1. cubic Sc$_{2}$MnSe$_{4}$ (#227), -3% uniaxial strain parallel to [001]: r2SCAN maximum local spin moment 4.336 Bohr magnetons; vs measured: unstrained Sc2MnSe4 (Fd-3m): ordered moment = 3.57 μB (for Mn, 1.25 K, neutron powder diffraction)